{"compound": "B2 Fe2 Ni1", "space_group": "P4/mbm", "method": "EV93", "remark": "doubtful", "magneto-crystalline anisotropy energy per atom (positive values indicate an easy axis) [meV/atom]": -0.055, "MAE density (easy axis if positive) [MJ/m³]": -1.066, "M_orb for the most magnetic atomic species [Bohr magnetons]": 0.027}
{"compound": "Co1 Pd5", "space_group": "P-6m2", "system": "+1.6% (0001) biaxial strain", "method": "DFT (PBEsol)", "remark": "doubtful", "magneto-crystalline anisotropy energy per atom (positive values indicate an easy axis) [meV/atom]": 0.093, "MAE density (easy axis if positive) [MJ/m³]": 1.040, "M_orb for the most magnetic atomic species [Bohr magnetons]": 0.114}
{"compound": "Al1 Mn1 Pt2", "space_group": "Cmmm", "system": "+1% (010) biaxial strain", "method": "rVV10", "remark": "not the ground state; doubtful", "magneto-crystalline anisotropy energy per atom (positive values indicate an easy axis) [meV/atom]": -0.257, "MAE density (easy axis if positive) [MJ/m³]": -2.712}
{"compound": "Nb1 S2 Se2 V1", "space_group": "P-3m1", "method": "rVV10", "remark": "doubtful", "magneto-crystalline anisotropy energy per atom (positive values indicate an easy axis) [meV/atom]": -0.043}
{"compound": "Ir1 Mn1 Ni1 Ta1", "space_group": "Pmmm", "method": "DFT (PBEsol)", "remark": "doubtful", "magneto-crystalline anisotropy energy per atom (positive values indicate an easy axis) [meV/atom]": -0.252, "MAE density (easy axis if positive) [MJ/m³]": -3.068}
{"compound": "L10 CoPt", "system": "+1.5% (001) biaxial strain", "method": "DFT (PBEsol)", "remark": "doubtful", "magneto-crystalline anisotropy energy per atom (positive values indicate an easy axis) [meV/atom]": 0.490, "MAE density (easy axis if positive) [MJ/m³]": 5.992, "experimental value": "unstrained CoPt (P4/mmm): magnetic anisotropy constant 4.9 MJ/m³"}
{"compound": "Ba1 Co2 Si1", "space_group": "P63/mmc", "system": "-1.2% (0001) biaxial strain", "method": "DFT-LDA", "remark": "doubtful", "magneto-crystalline anisotropy energy per atom (positive values indicate an easy axis) [meV/atom]": -0.024, "MAE density (easy axis if positive) [MJ/m³]": -0.213, "M_orb for the most magnetic atomic species [Bohr magnetons]": 0.023, "strain energy Es [meV/atom]": 4.319, "half-trace of the in-plane stress tensor (compression negative) [GPa]": -3.155}
{"compound": "In1 Mn1 Ni1 Rh1", "space_group": "Pmmm", "method": "DFT-LDA", "magneto-crystalline anisotropy energy per atom (positive values indicate an easy axis) [meV/atom]": -0.078, "MAE density (easy axis if positive) [MJ/m³]": -0.907, "M_orb for the most magnetic atomic species [Bohr magnetons]": 0.021, "νH": 0.326, "longitudinal wave speed cL in a polycrystal [km/s]": 5.316, "polycrystalline transverse sound velocity [km/s]": 2.704}